When ilmenite-type VCuO3 (No. 148) is calculated with r²SCAN+U, the volume is 9.9 Å³/atom.
We ran GGA-PBE on Bi3La2Ba2 (No. 199) and found that its net moment is 0.12 μB/atom.
We ran VASP (PBEsol) on 10^19.6 cm⁻³ Na-doped SnS from growth at 550 °C and anion share 1 and found that its log10 of the holes per cm³ is 19.92, its log10 of the compensating charge per cm³ is 13.19 and its supersaturation is -0.328 eV.
We ran r²SCAN+rVV10 on Cs2GeI4 (No. 42) and found that its net moment is 0.00 μB/atom.
We ran RPBE on Pt3Ru/Rh(111), 250 °C, 100 Pa and found that its lowest exchange energy with the second layer is -0.40 eV and its barrier of OH + H is 0.37 eV.
We ran HSE06 hybrid DFT on InYBaTe4 (No. 62) and found that its computed least direct gap is 1.20 eV.
We ran r²SCAN+U on Cr2CuO7 (No. 2) (remark: the magnetic order is undecided) and found that its net moment is 0.10 μB/atom.
When TiP-type ZrAs (P63/mmc) is calculated with r2SCAN meta-GGA, the energy of formation is -1.33 eV/atom.
We ran GGA-PBE on Ga2YCa (No. 59) and found that its computed band gap is 0.00 eV.
When the (110) surface plane of Al12Re (No. 204) (different surface termination) is calculated with r2SCAN meta-GGA, the surface energy is 1.36 J/m2.
When Heusler SnZrCo2 (No. 225) is calculated with GGA-PBE, the energy of formation is -0.39 eV/atom.
When H|Ge1Si1|H at −3% strain with 6×10¹² holes per cm² is calculated with our DFT code (LDA, rigid bands), the Stark shift of the gap is 53 meV.
We ran our DFT code (rVV10) on the tetrazine-pillared Ni[Pt(CN)4] framework at a strain of +0.4% and found that its binding of SO2 is 73.0 kJ/mol, its binding of CO2 is 41.7 kJ/mol, its largest sphere that passes is 3.9 Å and its empty share of the volume is 53.1 %.
We ran r²SCAN, with faces that a learned potential relaxed and DFT didn't on Sc2Ir5GeB2 (P4/mbm) and found that its formation energy of a 5 nm particle, from slabs that a learned potential relaxed and DFT didn't is -0.586 eV per atom.
When CaLuPd2 (Fm-3m) is calculated with r2SCAN meta-GGA, the net moment is 0.00 μB/atom.
Experimentally, NbCu3S4 (P-43m) has a volume of 20.80 Å³/atom (294 K, diffraction). We ran HSE06+D3 on sulvanite NbCu3S4 (No. 215) and found that its volume is 19.8 Å³/atom.